First-principles data

## CaCu2GeS2Te2 [Fmm2]
HISS results
theoretical minimum direct band gap: 2.457 eV
hole effective mass mh* harmonically averaged over directions: 0.565 m₀

## PbTi [Cmcm]
PBEsol results
N(E) within ~0.2 eV of EF: 0.755 states/eV per atom
average Fermi velocity: 2.113 10⁵ m/s

## La2GeMoO8 [I-4]
WC results
remark: doubtful: it includes the strain energy of another functional's geometry
E_f: -2.69 eV/atom

## tetragonal yttrium dicarbide, (001) plane strained biaxially by +2%
rSCAN results
theoretical bandgap: 0.00 eV
experimental value: unstrained YC2 (CaC2 type (C11a), body-centred tetragonal, I4/mmm): band gap 0 eV (a metal, no gap)

## mercuric peroxide [Pa-3]
PBEsol results
V/N: 13.8 Å³/atom
experimental value: HgO2 (Pbca): volume 14.62 Å³/atom (diffraction)

## scheelite-type barium tungsten oxide [I41/a], at p = 1.5 GPa
PBEsol results
remark: without LO-TO splitting
highest optical phonon frequency at Γ: 924 cm-1
experimental value: BaWO4 (scheelite, tetragonal, I41/a) at ambient pressure: highest zone-centre phonon 924 cm⁻¹ (powder, Raman)

## ScAg2BSe4 [I-4]
DD-r2SCANH results
theoretical bandgap: 2.50 eV

## AgLiO2 [C2/c]
HSE06 results
remark: without LO-TO splitting
highest optical phonon frequency at Γ: 605 cm-1